DFT results

Within DFT-PBEsol, bismuth nitride (Bi2N) in No. 141 is found to have an electronic DOS in a window of about ±0.2 eV centered on the Fermi energy of 0.360 states/eV per atom.

Within DFT-HSE06, omega-Nb (under uniaxial strain of +3% in the [1-100] direction, other dimensions fixed) is found to have an electronic DOS in a window of about ±0.2 eV centered on the Fermi energy of 0.871 states/eV per atom, a mean carrier speed at the Fermi energy of 5.377 10⁵ m/s, a strain-induced change in total energy of 13.83 meV/atom and an axial stress under uniaxial loading (tensile positive) of 7.676 GPa.

Within rev-vdW-DF2, Hf2BC in Amm2 is found to have an electronic DOS in a window of about ±0.2 eV centered on the Fermi energy of 0.311 states/eV per atom and a mean carrier speed at the Fermi energy of 5.304 10⁵ m/s.

intermetallic Nb5In in No. 123 (+3.6% biaxial strain parallel to (001)) was studied in DFT (LDA), where its electronic DOS in a window of about ±0.2 eV centered on the Fermi energy equals 0.798 states/eV per atom.

intermetallic Ta2IrCo3 in No. 166 was studied in HISS, where its electronic DOS in a window of about ±0.2 eV centered on the Fermi energy equals 0.407 states/eV per atom, its spin polarization near the Fermi level equals 9.81 % and its maximum local spin moment equals 1.930 μ_B.

HfW3B4 in Pmm2 was studied in optB88-vdW, where its electronic DOS in a window of about ±0.2 eV centered on the Fermi energy equals 0.334 states/eV per atom.

Within DFT-PBEsol, intermetallic MgAgZn2 in No. 65 is found to have an electronic DOS in a window of about ±0.2 eV centered on the Fermi energy of 0.288 states/eV per atom, a mean carrier speed at the Fermi energy of 10.62 10⁵ m/s, a ħω_p (directional average) of 8.441 eV and a bulk resistivity × MFP, directional mean of 8.516 10⁻¹⁶ Ω m².

Within r2SCAN+D3(BJ), intermetallic Nb3Ti2Mo in No. 38 (keeping the Nb3W2Mo lattice) is found to have an electronic DOS in a window of about ±0.2 eV centered on the Fermi energy of 1.493 states/eV per atom.

Within r2SCAN+SOC, intermetallic TaRh2 in No. 63 (-2.4% biaxial strain parallel to (010)) is found to have an electronic DOS in a window of about ±0.2 eV centered on the Fermi energy of 0.645 states/eV per atom, a strain-induced change in total energy of 21.77 meV/atom and an average in-plane normal stress (+ tensile, − compressive) of -9.853 GPa.

Within MS2, MgHfAuZn in F-43m is found to have an electronic DOS in a window of about ±0.2 eV centered on the Fermi energy of 0.360 states/eV per atom and a mean carrier speed at the Fermi energy of 6.807 10⁵ m/s.

Within DFT-PBEsol, ordered In0.5Al0.5Se in No. 2 (keeping the InAlS2 lattice) is found to have an electronic DOS in a window of about ±0.2 eV centered on the Fermi energy of 0.049 states/eV per atom.

Within DFT (LDA), intermetallic Ta3ZrW2 in No. 123 (+2% [001] uniaxial strain) is found to have an electronic DOS in a window of about ±0.2 eV centered on the Fermi energy of 0.936 states/eV per atom, a strain-induced change in total energy of 4.218 meV/atom and an axial stress under uniaxial loading (tensile positive) of 4.108 GPa.

nickel germanide (Ni7Ge) in No. 225 (+3.6% biaxial (001) strain at constant perpendicular cell length) was studied in optB88-vdW, where its electronic DOS in a window of about ±0.2 eV centered on the Fermi energy equals 1.392 states/eV per atom, its spin polarization near the Fermi level equals -64.40 % and its maximum local spin moment equals 0.553 μ_B.

Within DFT (LDA), intermetallic HfIn6 in No. 225 is found to have an electronic DOS in a window of about ±0.2 eV centered on the Fermi energy of 0.430 states/eV per atom.

Within DFT-r2SCAN, Ag2STe2 in No. 12 is found to have an electronic DOS in a window of about ±0.2 eV centered on the Fermi energy of 0.451 states/eV per atom.

cobalt silicide (Co2Si) in No. 225 (+1% biaxial strain parallel to (001)) was studied in DFT (LDA), where its electronic DOS in a window of about ±0.2 eV centered on the Fermi energy equals 1.478 states/eV per atom, its mean carrier speed at the Fermi energy equals 2.946 10⁵ m/s, its spin polarization near the Fermi level equals -24.34 %, its maximum local spin moment equals 0.193 μ_B, its strain-induced change in total energy equals 2.147 meV/atom and its average in-plane normal stress (+ tensile, − compressive) equals 3.020 GPa.

intermetallic YCuSn in No. 186 was studied in DFT-r2SCAN, where its electronic DOS in a window of about ±0.2 eV centered on the Fermi energy equals 0.135 states/eV per atom.

Within SCAN+rVV10, lead tungsten fluoride (PbWF6) in No. 149 is found to have an electronic DOS in a window of about ±0.2 eV centered on the Fermi energy of 1.620 states/eV per atom.

SrScZn2Ga2 in P-3m1 (on the lattice of SrYZn2Ga2) was studied in DFT-HSE06, where its electronic DOS in a window of about ±0.2 eV centered on the Fermi energy equals 0.343 states/eV per atom.

Within r2SCAN+rVV10, rhombohedral CNi3 (+1% [11-20] uniaxial strain) is found to have an electronic DOS in a window of about ±0.2 eV centered on the Fermi energy of 0.620 states/eV per atom, a strain-induced change in total energy of 0.451 meV/atom and an axial stress under uniaxial loading (tensile positive) of 1.630 GPa.

cesium cobalt sulfide (CsCoS2) in No. 71 was studied in DFT-r2SCAN, where its electronic DOS in a window of about ±0.2 eV centered on the Fermi energy equals 0.407 states/eV per atom, its spin polarization near the Fermi level equals 55.65 % and its maximum local spin moment equals 2.521 μ_B.

D019 Fe3Sn in P63/mmc (-1% uniaxial strain along [1-100]) was studied in DFT-HSE06, where its electronic DOS in a window of about ±0.2 eV centered on the Fermi energy equals 0.310 states/eV per atom, its spin polarization near the Fermi level equals -22.37 %, its maximum local spin moment equals 3.066 μ_B, its strain-induced change in total energy equals -0.406 meV/atom and its axial stress under uniaxial loading (tensile positive) equals -0.067 GPa. When unstrained Fe3Sn (D0_19, P63/mmc) is measured, the ordered moment is 2.27 μB (for Fe, 77 K).

Within DFT-HSE06, barium zinc bismuth phosphide (Ba2Zn4Bi3P) in No. 21 (+3% biaxial (001) strain at constant perpendicular cell length) (remark: doubtful) is found to have an electronic DOS in a window of about ±0.2 eV centered on the Fermi energy of 0.222 states/eV per atom and a strain-induced change in total energy of 15.36 meV/atom.

strontium iron tungsten oxide (Sr2FeWO6) in No. 225 was studied in AM05, where its electronic DOS in a window of about ±0.2 eV centered on the Fermi energy equals 0.201 states/eV per atom, its spin polarization near the Fermi level equals -100 % and its maximum local spin moment equals 3.657 μ_B. As measured, Sr2FeWO6 (P21/c) has an ordered moment of 3.86 μB (for Fe, 10 K, neutron powder diffraction).

Within DFT-PBEsol, intermetallic BaCu2Ga2 in No. 139 is found to have an electronic DOS in a window of about ±0.2 eV centered on the Fermi energy of 0.583 states/eV per atom, a ħω_p (directional average) of 5.202 eV, a ħω_p,ab of 5.727 eV, a ħω_p,c of 3.946 eV, a bulk resistivity × MFP, directional mean of 11.64 10⁻¹⁶ Ω m² and a ρ0λ within the basal plane of 10.04 10⁻¹⁶ Ω m².

intermetallic MgNbRuNi in No. 216 was studied in HSEsol, where its electronic DOS in a window of about ±0.2 eV centered on the Fermi energy equals 0.679 states/eV per atom and its mean carrier speed at the Fermi energy equals 4.138 10⁵ m/s.

Ba2ZnGe in Fm-3m was studied in DFT-PBEsol, where its electronic DOS in a window of about ±0.2 eV centered on the Fermi energy equals 0.152 states/eV per atom and its mean carrier speed at the Fermi energy equals 4.549 10⁵ m/s.

Within HSE06+D3(BJ), PtS4Se2V2 in No. 12 (keeping the PtNb2S4Se2 lattice) is found to have an electronic DOS in a window of about ±0.2 eV centered on the Fermi energy of 0.139 states/eV per atom.

intermetallic Ti2MoAu in No. 123 was studied in OFR2, where its electronic DOS in a window of about ±0.2 eV centered on the Fermi energy equals 0.834 states/eV per atom and its mean carrier speed at the Fermi energy equals 3.286 10⁵ m/s.

V3C2N in Immm (+1% biaxial strain in the (001) plane) was studied in HISS, where its electronic DOS in a window of about ±0.2 eV centered on the Fermi energy equals 0.381 states/eV per atom, its strain-induced change in total energy equals 4.127 meV/atom and its average in-plane normal stress (+ tensile, − compressive) equals 7.678 GPa.

Within DFT-PBEsol, CeCuOS in No. 129 is found to have an electronic DOS in a window of about ±0.2 eV centered on the Fermi energy of 1.542 states/eV per atom, a spin polarization near the Fermi level of 95.00 % and a maximum local spin moment of 0.776 μ_B.

Within DFT-PBEsol, S2Sb3 in No. 139 is found to have an electronic DOS in a window of about ±0.2 eV centered on the Fermi energy of 0.383 states/eV per atom.